We ran HSE12s on Ba4CuAuAs2 (P4/mmm, #123) and found that its calculated energy band gap is 0.56 eV.

When SnS2 (R-3m, #166) is calculated with HSE06+D3, the calculated energy band gap is 2.18 eV. Experimentally, SnS2 (P-3m1) has a band gap of 2.21 eV (single crystal, grown by chemical vapor transport).

We ran OFR2 on ordered AlAs0.375Sb0.625 (R3m, #160) and found that its calculated energy band gap is 0.67 eV.

We ran TASK on Ge4SSe2Te (Pm) and found that its calculated energy band gap is 0.87 eV.

We ran GGA-PBEsol on In2VF6 (C2/m, #12) and found that its calculated energy band gap is 0.00 eV.

We ran PBEsol+DMFT on NbTe4 (P4/mcc, #124) ((100)-plane biaxial strain: +1.5%) and found that its calculated energy band gap is 0.00 eV. Experiment gives unstrained NbTe4 (P4/mcc) a band gap of 0 eV (metallic, no gap).

We ran MS0 on Sr2Ga2Bi (Cmmm, #65) ((001)-plane biaxial strain: +2%) and found that its calculated energy band gap is 0.00 eV.

When Cd2Mn2SSe3 (P1, #1) (ε_[001] = -1.2%, uniaxial) is calculated with CAM-B3LYP, the calculated energy band gap is 4.96 eV.

We ran r2SCAN meta-GGA on WCu3 (Pmmn, #59) (fixed TiCu3 cell) and found that its calculated energy band gap is 0.00 eV.

We ran GGA-PBEsol on Mn3Fe7Pt2Pd2 (P4mm) (remark: not the ground state; doubtful) and found that its calculated energy band gap is 0.00 eV.

We ran HSE06+D3(BJ) on C6H6Br2N2O (P-1, #2) and found that its calculated energy band gap is 3.92 eV.

We ran vdW-DF2 on 2H-MoTe2 (P63/mmc) (+4.5% shear strain between [1-100] and [0001]) and found that its calculated energy band gap is 0.57 eV. As measured, unstrained MoTe2 (2H, P63/mmc) has a band gap of 0.88 eV (300 K, infrared measurement at ambient conditions).